First-principles data

formula & symmetry & case & method & remark & result & expt. \\
\hline
InAl4As2Sb3 & Cm & - & r2SCAN & - & cell volume per atom 27.6 Å³/atom & - \\
BaFGaSb & P4/nmm, #129 & - & r²SCAN+D3(BJ)-ATM+SOC & - & D(E) averaged from about 0.2 eV below to about 0.2 eV above E$_{F}$ 0.177 states/eV per atom & - \\
Ti2NiAl3 & P63/mmc & (10-10) surface, 4.4 Å film & LDA & - & net magnetization 0.22 μB/atom & - \\
Au5Ag6Ga & - & (001) film, about 12 Å thick ({110} on the underlying tetragonal axes) & r2SCAN & - & work function 4.59 eV & - \\
Ti4AuZn & P4/mmm & (110) surface, 6.4 Å film & PET-OMat-S (machine-learned potential) & - & surface energy γ 1.78 J/m^2 & - \\
CaAlSiN3 & P21 & neutral He interstitial, 36-atom cell & PBEsol & - & calculated max. energy gap near E$_{F}$ 3.366 eV; calculated E$_{gap}$ (HOMO-LUMO) 3.366 eV & undoped CaAlSiN3 (alloy, Cmc21): band gap 5.0 eV \\
La3AuGa3Ge2 & P-62m & (10-10) surface, 6.3 Å film & N12 & - & D(E) averaged from about 0.2 eV below to about 0.2 eV above E$_{F}$ 0.448 states/eV per atom & - \\
(100) HfN$_{5}$Zr$_{5}$ surface & C2/m, #12 & 9.6 Å film & HSE06 & doubtful: it includes the strain energy of another functional's geometry & surface energy γ 2.96 J/m^2 & - \\